Computed values

* K5CuSbAs [R3m]: PET-MAD-S 1.6 (machine-learned potential) (remark: without LO-TO splitting) top zone-centre optical mode 261 cm-1
* HfTiIn [P4/nmm], on the lattice of HfZrIn: PET-OMat-S (machine-learned potential) (remark: without LO-TO splitting) top zone-centre optical mode 181 cm-1
* SrLaZnIn [F-43m]: PBEsol (remark: without LO-TO splitting) top zone-centre optical mode 126 cm-1
* PtZn2Si [P63/mmc]: PET-OMat-S (machine-learned potential) (remark: without LO-TO splitting) top zone-centre optical mode 330 cm-1
* MgLa2SnO6 [R-3], +2.4% uniaxial strain along [0001], other dimensions held: HISS (remark: without LO-TO splitting) top zone-centre optical mode 703 cm-1 [experiment: unstrained MgLa2SnO6 (P21/c): highest zone-centre phonon = 668.6 cm⁻¹ (powder, Raman)]
* AgSi [Immm]: PBEsol (remark: without LO-TO splitting) top zone-centre optical mode 410 cm-1
* ordered Sc4ZrZn0.5Hg0.5 [I4/mmm], -2% uniaxial strain along [110]: r2SCAN (remark: without LO-TO splitting) top zone-centre optical mode 231 cm-1
* Ni2Ga2Sn [P-3m1]: r2SCAN (remark: without LO-TO splitting) top zone-centre optical mode 265 cm-1